DFT results

We ran PET-OMat-S (machine-learned potential) on Rh5NiIn6 (P2/m) and found that its shear modulus (Hill average) is 44.97 GPa, its Young's modulus (Hill average) is 121.9 GPa, its Poisson's ratio (Hill average) is 0.355, its longitudinal speed of sound in a polycrystal is 4.386 km/s, its transverse speed of sound in a polycrystal is 2.080 km/s and its elastic Debye temperature is 272.0 K.
When Ag2Al2S3Te (C2) is calculated with PBEsol, the shear modulus (Hill average) is 18.84 GPa, the Young's modulus (Hill average) is 51.51 GPa and the Poisson's ratio (Hill average) is 0.367.
We ran PET-OMat-S (machine-learned potential) on Ti8Cd2CuAg (Pmm2) (remark: doubtful: it relaxed to a cell whose proportions differ from the given one's by over 8%) and found that its shear modulus (Hill average) is 34.79 GPa, its Young's modulus (Hill average) is 93.34 GPa, its highest zone-centre vibration of the computed cell is 283.1 cm⁻¹, its energy of mixing from Ti4CdAg and Ti4CdCu in the Pmmn structure is 2.989 meV/atom, its Poisson's ratio (Hill average) is 0.342 and its longitudinal speed of sound in a polycrystal is 4.831 km/s.
We ran PET-OMat-S (machine-learned potential) on Cu4ZnCdPb2Te8 (Amm2) and found that its shear modulus (Hill average) is 13.52 GPa, its Young's modulus (Hill average) is 36.65 GPa, its highest zone-centre vibration of the computed cell is 175.7 cm⁻¹, its energy of mixing from Cu2CdPbTe4 and Cu2ZnPbTe4 in the I-42m structure is 1.581 meV/atom, its Poisson's ratio (Hill average) is 0.355 and its longitudinal speed of sound in a polycrystal is 3.107 km/s.
We ran MACE-MPA-0 (machine-learned potential) on HfZrTa4Al2C8 (P1) and found that its shear modulus (Hill average) is 160.5 GPa, its Young's modulus (Hill average) is 405.5 GPa, its highest zone-centre vibration of the computed cell is 714.0 cm⁻¹, its energy of mixing from HfTa2AlC4 and ZrTa2AlC4 in the P1 structure is 2.251 meV/atom, its Poisson's ratio (Hill average) is 0.263 and its longitudinal speed of sound in a polycrystal is 6.913 km/s.
We ran MACE-MPA-0 (machine-learned potential) on Hg4Se3S (Cm) and found that its shear modulus (Hill average) is 12.40 GPa, its Young's modulus (Hill average) is 33.80 GPa, its highest zone-centre vibration of the computed cell is 214.8 cm⁻¹, its energy of mixing from HgSe and HgS in the P63mc structure is 2.109 meV/atom, its Poisson's ratio (Hill average) is 0.363 and its longitudinal speed of sound in a polycrystal is 2.793 km/s.
When Yb2Pd5Pt (I4/mmm) is calculated with PET-OMat-S (machine-learned potential), the shear modulus (Hill average) is 59.42 GPa, the Young's modulus (Hill average) is 156.0 GPa, the highest zone-centre vibration of the computed cell is 178.8 cm⁻¹, the energy of mixing from YbPt3 and YbPd3 in the Pm-3m structure is -6.201 meV/atom, the Poisson's ratio (Hill average) is 0.313 and the longitudinal speed of sound in a polycrystal is 4.088 km/s.
We ran PET-MAD-S 1.6 (machine-learned potential) on Ca6Cu2Au (P-31m) and found that its shear modulus (Hill average) is 11.43 GPa, its Young's modulus (Hill average) is 30.55 GPa, its elastic constant C11 is 43.14 GPa, its elastic constant C12 is 24.59 GPa, its elastic constant C13 is 24.88 GPa and its elastic constant C33 is 45.47 GPa.
We ran PET-OMat-S (machine-learned potential) on Zn2Ge2P3Sb (C2) and found that its shear modulus (Hill average) is 40.53 GPa, its Young's modulus (Hill average) is 100.1 GPa, its highest zone-centre vibration of the computed cell is 352.1 cm⁻¹, its Poisson's ratio (Hill average) is 0.234, its longitudinal speed of sound in a polycrystal is 5.082 km/s and its transverse speed of sound in a polycrystal is 2.993 km/s.
When TaPtAl (F-43m) is calculated with HSE06, the shear modulus (Hill average) is 92.60 GPa, the Young's modulus (Hill average) is 239.6 GPa, the elastic constant C11 is 287.8 GPa, the elastic constant C12 is 146.2 GPa, the elastic constant C44 is 110.8 GPa and the Poisson's ratio (Hill average) is 0.293.
When Ba2Ag6As5 (I4/mmm) is calculated with SevenNet-l3i5 (machine-learned potential), the shear modulus (Hill average) is 15.66 GPa, the Young's modulus (Hill average) is 43.20 GPa, the elastic constant C11 is 87.99 GPa, the elastic constant C12 is 35.73 GPa, the elastic constant C13 is 52.61 GPa and the elastic constant C33 is 80.10 GPa.
We ran MACE-MPA-0+D3(BJ) (machine-learned potential) on RbK2OCl (P4/mbm) and found that its shear modulus (Hill average) is 12.65 GPa, its Young's modulus (Hill average) is 32.43 GPa, its elastic constant C11 is 40.69 GPa, its elastic constant C12 is 17.74 GPa, its elastic constant C13 is 14.26 GPa and its elastic constant C33 is 48.99 GPa.
We ran PET-OMat-S (machine-learned potential) on AgSn2Sb (R-3m) and found that its shear modulus (Hill average) is 16.74 GPa, its Young's modulus (Hill average) is 44.52 GPa, its elastic constant C11 is 68.32 GPa, its elastic constant C12 is 28.92 GPa, its elastic constant C13 is 35.53 GPa and its elastic constant C33 is 55.70 GPa.
We ran HSE06 on K2Al2SeSTe2 (C2) and found that its shear modulus (Hill average) is 10.71 GPa, its Young's modulus (Hill average) is 28.15 GPa, its Poisson's ratio (Hill average) is 0.315, its longitudinal speed of sound in a polycrystal is 3.502 km/s, its transverse speed of sound in a polycrystal is 1.821 km/s and its elastic Debye temperature is 191.0 K.
We ran r2SCAN on thortveitite-type Lu2Si2O7 and found that its shear modulus (Hill average) is 67.87 GPa, its Young's modulus (Hill average) is 178.2 GPa, its Poisson's ratio (Hill average) is 0.313, its longitudinal speed of sound in a polycrystal is 6.337 km/s, its transverse speed of sound in a polycrystal is 3.308 km/s and its elastic Debye temperature is 473.4 K. Measurements on it find a Young's modulus of 198 GPa (beta (type C), ceramic, 300 K, nanoindentation).
When Fe3Co7 (P-6m2) is calculated with PET-OMat-S (machine-learned potential), the shear modulus (Hill average) is 75.74 GPa, the Young's modulus (Hill average) is 179.5 GPa, the elastic constant C11 is 222.3 GPa, the elastic constant C12 is 74.25 GPa, the elastic constant C13 is 19.71 GPa and the elastic constant C33 is 193.8 GPa.